DFT results

[revTPSS] K4Ge(P2S6)2 (C2/c, monoclinic): lattice constant a = 12.529 Å, lattice constant b = 8.093 Å, lattice constant c = 23.564 Å, cell angle β = 101.14 degrees
[PBE0] Mo5Ge3 (P63/mcm) (remark: in its own antiferromagnetic order): net moment = 0.00 μB per atom
[B3LYP] InSb2Se4Br (C2/m, monoclinic) (remark: it relaxed far from the starting structure): volume = 36.0 Å³ per atom [lab value: volume = 27.35 Å³/atom (293 K, diffraction)]
[vdW-DF2] AlB2-type TiB2 (P6/mmm, hexagonal): volume = 8.8 Å³ per atom [lab value: volume = 8.55 Å³/atom (diffraction)]
[PBEsol-1/2] Cs2Ba3(P2O7)2 (P212121, orthorhombic), single point on the r2SCAN geometry: computed band gap = 7.73 eV
[vdW-DF2] alpha-P4S3: lattice constant a = 11.021 Å, lattice constant b = 10.022 Å, lattice constant c = 14.080 Å [lab value: a = 10.456, b = 9.548, c = 13.625 Å (diffraction, on the paper's own axes)]
[HSE06+D3] thallium chromium selenide TlCr5Se8 (C2/m, monoclinic) (remark: D3 may have made this false): energy of formation = -0.97 eV per atom
[AM05] fluorite CaF2 (remark: without LO-TO splitting): top optical phonon = 311 cm⁻¹ [lab value: highest zone-centre phonon = 323 cm⁻¹ (fluorite, single crystal, 300 K, Raman spectroscopy)]
[PBEsol] β-LiGaO2: energy of formation = -2.07 eV per atom
[HSE06] AgIO3 (Pca21, orthorhombic): computed least direct gap = 4.11 eV [lab value: band gap = 3.4 eV (approximate value)]
[HSEsol] Sm4GaSbS9 (Aea2) (remark: 4f levels left out): computed band gap = 2.99 eV [lab value: band gap = 2.23 eV (orthorhombic)]
[AM05] smithsonite (ZnCO3) (R-3c): elastic constant C33 = 151 GPa, elastic constant C44 = 39.3 GPa, elastic constant C66 = 66.8 GPa
[r2SCAN+D3] monoclinic LaNbO4 (remark: of the electrons alone, at long wavelengths): refractive index = 2.11, birefringence = 0.0989 [lab value: refractive index = 2.077 (fergusonite, single crystal, least principal value)]
[r2SCAN0] pyrophanite (MnTiO3) (R-3, rhombohedral): volume = 10.7 Å³ per atom [lab value: volume = 10.89 Å³/atom (diffraction)]
[rVV10] rubidium terbium selenide RbTbSe2 (R-3m, rhombohedral): lattice constant a = 4.267 Å, lattice constant c = 23.824 Å [lab value: a = 4.22, c = 23.631 Å (153 K, diffraction)]
[PBE0] brownmillerite-type Sr2Co2O5 (Ima2, orthorhombic): isotropic shear modulus = 51.9 GPa, isotropic Young's modulus = 134 GPa, isotropic Poisson's ratio = 0.288, elastic constant C11 = 154 GPa, elastic constant C12 = 83.2 GPa, elastic constant C13 = 68.1 GPa
[r2SCAN] chalcopyrite ZnSiAs2 (remark: of the electrons alone, at long wavelengths): refractive index = 3.30, birefringence = 0.0393 [lab value: refractive index = 3.19 (chalcopyrite, at 10600 nm)]
[DD-RSH-CAM] osmium telluride OsTe2 (Pa-3, cubic), at the HSE06 geometry (remark: without spin–orbit coupling, which may invert its bands): computed band gap = 0.52 eV
[RPBE] A15 Mo3Ga (Pm-3n, cubic): volume = 15.5 Å³ per atom [lab value: volume = 15.11 Å³/atom (300 K, diffraction)]
[optB86b-vdW] MnNi intermetallic (P4/mmm, tetragonal): volume = 11.4 Å³ per atom [lab value: volume = 11.89 Å³/atom (diffraction)]
[revTPSS] paraelectric CsH2PO4: lattice constant a = 4.988 Å, lattice constant b = 6.402 Å, lattice constant c = 8.102 Å, cell angle β = 109.46 degrees [lab value: a = 7.912, b = 6.383, c = 4.88 Å (X-ray diffraction, on the paper's own axes)]
[HSEsol] wurtzite BeO (P63mc, hexagonal): bulk modulus = 234 GPa [lab value: bulk modulus = 214 GPa (ultrasonics)]
[r2SCAN+D3] barium bismuth iron sulfide Ba2BiFeS5 (Pnma, orthorhombic): energy of formation = -1.46 eV per atom
[r2SCAN0] Li2In2GeSe6 (Cc, monoclinic): energy of formation = -0.92 eV per atom